First-principles data

Compound; Space group; System; expt.; Theory; Remark; Result
monoclinic ZrTiSn2S8; C2/m, No. 12; -3.6% (001) biaxial strain; -; r²SCAN; -; average volume per atom 22 Å^3/atom
Zr3Si3N8; R3; -3% biaxial strain in the (0001) plane; -; PBEsol; -; average volume per atom 11 Å^3/atom
LaCuAl3; I4mm; -; -; PBEsol; -; electronic density of states near the Fermi level (within about 0.2 eV) 0.277 states/eV per atom
L12 Pt3Ga; -; -; -; PBE; -; "electronic density of states near the Fermi level (within about 0.2 eV) 0.628 states/eV per atom; mean Fermi speed 3.546 10⁵ m/s"
hexagonal Mn3Cu3AsP2; P-62m, No. 189; -; -; PET-OMat-S (machine-learned potential); not the ground state; heat of formation -0.1 eV per atom
La3FeAl2O9; P-3m1; +5.4% shear strain between [1-100] and [11-20]; -; PBE; doubtful; calculated band gap 0.5 eV
orthorhombic manganese(II) telluride (MnTe); Cmcm, No. 63; -2% [010] uniaxial strain; -; MACE-MPA-0 (machine-learned potential); doubtful: it relaxed to a cell whose proportions differ from the given one's by over 8%; "strain energy per atom 1.373 meV atom⁻¹; axial stress under uniaxial loading (tensile positive) -0.921 GPa"
hexagonal Mg4Ga2O7; P63/mmc, No. 194; P = 8 GPa; -; PBEsol; -; CBM effective mass 0.31 m₀
Nb4BPTe2; P-3m1; -; -; PBEsol; -; calculated band gap 0.0 eV
rhombohedral GeSb2S4; R-3m, No. 166; -; -; SevenNet-l3i5 (machine-learned potential); -; lowest zone-centre optic mode frequency (negative when imaginary) 16.83 cm^-1
tetragonal PdAu2Sn2Sb; P-4m2, No. 115; -; -; LDA; -; average volume per atom 22 Å^3/atom
hexagonal W3HfS8; P-6m2, No. 187; -; -; r2SCAN+rVV10; doubtful: it includes the strain energy of another functional's geometry; heat of formation -1.1 eV per atom
double perovskite ScPb2SbO6; -; +3% (001) biaxial strain; -; PBEsol; -; average volume per atom 14 Å^3/atom
tetragonal ordered Si0.5Sn0.5; I-4m2, No. 119; -; -; LDA (VWN); -; calculated band gap 0.0 eV
rhombohedral CsNaClI; R3m, No. 160; -; -; LDA; -; CBM effective mass 0.34 m₀
orthorhombic barium zinc oxysulfide (BaZnOS); Cmcm, No. 63; -2% [100] uniaxial strain; BaZnOS (Cmcm): a = 3.962, b = 12.854, c = 6.117 Å (240 K, diffraction, on the paper's own axes); r²SCAN; -; "lattice parameter along the a axis 3.875 angstrom; lattice parameter b 13.05 angstrom; c-axis length 6.129 angstrom; D_calc 5.376 g/cc; average nearest-neighbor distance 2.279 angstrom; minimum first-shell coordination distance d_min of S 2.307 angstrom"
Fe7W; Im-3m; -; -; MACE-MPA-0 (machine-learned potential); -; "G_VRH 86.79 GPa; polycrystalline Young's modulus (Hill) 228.4 GPa; single-crystal elastic constant C11 275.9 GPa; single-crystal elastic constant C12 172.3 GPa; single-crystal elastic constant C44 122.7 GPa; Poisson's ratio (Hill) 0.316"
carbon (C); -; sheet, uniaxially strained in-plane by +1%, normal to a shortest lattice vector; -; revPBE; "doubtful: the k-mesh, or the interpolation on it, may be too coarse; without LO-TO splitting"; highest optical phonon frequency at Γ 1540 cm^-1
InAlO3; R3c; -; -; r2SCAN+D4; -; calculated Eg (direct) 2.888 eV
rhombohedral LiIn; R-3m, No. 166; -; -; r²SCAN; -; heat of formation -0.2 eV per atom
Th5Sn3; P63/mcm; -; -; r²SCAN; -; "G_VRH 37.93 GPa; polycrystalline Young's modulus (Hill) 97.37 GPa; single-crystal elastic constant C11 137.2 GPa; single-crystal elastic constant C12 65.78 GPa; single-crystal elastic constant C13 33.84 GPa; single-crystal elastic constant C33 136.7 GPa"
tetragonal Pd3Ni3Mn2N2; P4mm, No. 99; -0.8% [001] uniaxial strain; -; PBE; -; "lattice parameter along the a axis 4.015 angstrom; c-axis length 7.848 angstrom; D_calc 8.312 g/cc; average nearest-neighbor distance 2.099 angstrom; minimum first-shell coordination distance d_min of N 1.821 angstrom; maximum first-shell bond length around nitrogen 2.115 angstrom"
orthorhombic Cr4CN3; Cmmm, No. 65; -; -; TPSS; -; "electronic density of states near the Fermi level (within about 0.2 eV) 0.739 states/eV per atom; spin polarization near the Fermi level 46.57 %; largest on-site spin moment 2.072 μ_B"
monoclinic PtCuAl2; P21, No. 4; [100]–[010] shear strain: +3.6%; -; PBEsol; -; "electronic density of states near the Fermi level (within about 0.2 eV) 0.254 states/eV per atom; strain energy per atom 1.692 meV atom⁻¹; shear stress 1.287 GPa"
trigonal TiPd3Al2; P-3m1, No. 164; -; -; PBEsol; -; average volume per atom 15 Å^3/atom
tetragonal Zr2InN2; I4/mmm, No. 139; P = 2 GPa; -; PET-OMat-S (machine-learned potential); -; average volume per atom 17 Å^3/atom
trigonal MnNiPI; P3m1, No. 156; -; -; r²SCAN; doubtful; "electronic density of states near the Fermi level (within about 0.2 eV) 0.454 states/eV per atom; mean Fermi speed 2.847 10⁵ m/s; spin polarization near the Fermi level 86.68 %; largest on-site spin moment 3.809 μ_B"
tetragonal ordered AlAs0.5Sb0.5; P-4m2, No. 115; -; -; MACE-MPA-0 (machine-learned potential); -; "G_VRH 28.29 GPa; polycrystalline Young's modulus (Hill) 73.39 GPa; single-crystal elastic constant C11 102.1 GPa; single-crystal elastic constant C12 27.52 GPa; single-crystal elastic constant C13 48.89 GPa; single-crystal elastic constant C33 88.20 GPa"
Pt2ZnSn; F-43m; at 12 GPa; -; rev-vdW-DF2; -; lowest zone-centre optic mode frequency (negative when imaginary) 104.1 cm^-1
cassiterite (stannic oxide); -; +2% (110) biaxial strain; -; AM05; -; "strain energy per atom 14.41 meV atom⁻¹; average in-plane normal stress (+ tensile, − compressive) 9.364 GPa"
tetragonal AlInGa2Sb4; P-4m2, No. 115; -1.5% (100) biaxial strain; -; PET-MAD-S 1.6 (machine-learned potential); -; "strain energy per atom 4.310 meV atom⁻¹; average in-plane normal stress (+ tensile, − compressive) -1.523 GPa"
Hf3NbO8; Amm2; -; -; r²SCAN; -; electronic density of states near the Fermi level (within about 0.4 eV) 0.308 states/eV per atom